Simulation summary

Formula & Symmetry & System & Method & Remark & Result & experiment \\
\hline
BTO & Amm2, No. 38 & under biaxial strain of +2% in the (001) plane & LDA & - & longest distance from O to its first shell of neighbours 2.122 Å; strain normal to the (001) plane -0.980 % & - \\
GaInPSb & Pmm2, No. 25 & - & PBE & without LO-TO splitting & highest zone-center phonon frequency 288 cm-1 & - \\
MoWO6 & P4212, No. 90 & - & LDA & - & computed smallest direct gap 0.422 eV & - \\
zinc-blende cadmium sulphide & F-43m, No. 216 & - & GW (G₀W₀@LDA) & - & computed band gap 2.01 eV & band gap = 2.42 eV (sphalerite, 298 K) \\
51R-SiC & R3m & - & PBEsol & - & formation energy -0.27 eV/atom & SiC (β, cubic, F-43m): formation enthalpy = -65.3 kJ/mol (298 K) \\
hcp iridium & - & - & GFN1-xTB (tight binding) & - & lowest optical phonon at the zone centre (negative if imaginary) 67.05 cm⁻¹ & - \\
CrB-type calcium monosilicide & Cmcm, No. 63 & pressurized to 4 GPa & PET-OMat-S (machine-learned potential) & - & volume 22.3 Å³/atom & CaSi (Cmcm) at ambient pressure: volume = 24.22 Å³/atom (diffraction) \\
CoWGe2Si2 & P4/mmm, No. 123 & - & MACE-MPA-0 (machine-learned potential) & - & formation energy -0.02 eV/atom & - \\
Re2SSe3 & P-3m1, No. 164 & - & PBE+D3(BJ) & - & density of states within about 0.4 eV of the Fermi level 0.688 states/eV per atom & - \\
Ge13Si & R3m & +3% biaxial strain in the (10-10) plane, other dimensions held & Tersoff (force field) & - & energy relative to the unstrained cell 22.89 meV/atom; mean in-plane stress, positive in tension 5.096 GPa & - \\
SrGeTi2O6 & P4mm, No. 99 & - & PBEsol & - & density 4.554 g/cm³; mean distance to the nearest neighbour 1.941 Å; lattice constant a 5.317 Å; lattice constant c 4.540 Å; mean distance from the Ge site to its 8 nearest neighbours 2.530 Å & - \\
SrBaF4 & P4/nmm, No. 129 & under biaxial strain of +1% in the (001) plane & PBEsol & without LO-TO splitting & highest zone-center phonon frequency 348 cm-1 & - \\